Computed values

wurtzite BrLi / DFT-LDA / computed widest band gap in the vicinity of the Fermi level: 4.803 eV / computed occupied-unoccupied gap: 4.803 eV [experiment: BrLi (Fm-3m): optical gap = 7.2 eV (lowest absorption peak)]
elpasolite AlF6K2Na, Zn_{Na}, 1 out of 4 / r2SCAN meta-GGA / computed widest band gap in the vicinity of the Fermi level: 5.584 eV / computed occupied-unoccupied gap: 0.754 eV
HgS2Zn (P3m1, trigonal) / DFT (PBEsol) / computed widest band gap in the vicinity of the Fermi level: 0.350 eV / computed occupied-unoccupied gap: 0.350 eV
CaCd2P2 (P-3m1, trigonal) / r2SCAN meta-GGA / computed widest band gap in the vicinity of the Fermi level: 1.333 eV / computed occupied-unoccupied gap: 1.333 eV [experiment: band gap = 1.58 eV (powder, photoluminescence)]
B6P (R-3m), neutral B vacancy (next to 6 B), 28-atom cell / RPBE / computed widest band gap in the vicinity of the Fermi level: 0.759 eV / computed occupied-unoccupied gap: 0.000 eV [experiment: undoped B6P (R-3m): band gap = 3.3 eV (300 K, indirect)]
AlAs2Ga (P1, triclinic) / r2SCAN meta-GGA / computed widest band gap in the vicinity of the Fermi level: 1.670 eV / computed occupied-unoccupied gap: 1.670 eV
W2Mo2S5Se3 (P3m1) / SCAN / computed widest band gap in the vicinity of the Fermi level: 0.599 eV / computed occupied-unoccupied gap: 0.599 eV
GaInSSe, Pb_{In} in a sheet, 1 out of 9 / PBE+D3 (remark: doubtful: the moment doesn't fit the electron count, so bands are partly filled on this k-mesh) / computed widest band gap in the vicinity of the Fermi level: 1.271 eV / computed occupied-unoccupied gap: 0.000 eV
Ga3InSe4 (P3m1, trigonal) / PBEsol+D3(BJ) / computed widest band gap in the vicinity of the Fermi level: 0.518 eV / computed occupied-unoccupied gap: 0.518 eV
H2MnO2 (C2/m, monoclinic), Co_{Mn}, 1 out of 6 / HSE06 hybrid DFT (remark: doubtful) / computed widest band gap in the vicinity of the Fermi level: 3.051 eV
MoSe4W (P-6m2, hexagonal), V_{Se}[0] (next to 3 Mo), calculated in a cell of 24 atoms / PBE0@PBE / computed widest band gap in the vicinity of the Fermi level: 1.369 eV / computed occupied-unoccupied gap: 1.369 eV [experiment: Mo0.5W0.5Se2 (monolayer, P63/mmc): optical gap = 1.65 eV (monolayer, 12 K, photoluminescence)]
zinc-blende AsGa / HSE06 hybrid DFT / computed widest band gap in the vicinity of the Fermi level: 1.361 eV / computed occupied-unoccupied gap: 1.361 eV [experiment: band gap = 1.43 eV (sphalerite, at Γ)]
MgO8Rh4Zn (F-43m, cubic) / RPBE / computed widest band gap in the vicinity of the Fermi level: 0.918 eV / computed occupied-unoccupied gap: 0.918 eV
InGaAlP3 (P3m1), neutral Al-on-Ga antisite (site 1 of 2), 36-atom cell / PBE+D3(BJ) / computed widest band gap in the vicinity of the Fermi level: 0.957 eV / computed occupied-unoccupied gap: 0.957 eV
AlGaIn2N4 (Pm, monoclinic), Zn_{Al}, 1 out of 4 / DFT (PBE) / computed widest band gap in the vicinity of the Fermi level: 0.584 eV / computed occupied-unoccupied gap: 0.000 eV
Ba2O6TiZr (Fm-3m, cubic) / r2SCAN0 / computed widest band gap in the vicinity of the Fermi level: 4.996 eV / computed occupied-unoccupied gap: 4.996 eV [experiment: Ba2O6TiZr (alloy, Pm-3m): band gap = 3.3 eV (diffuse reflectance)]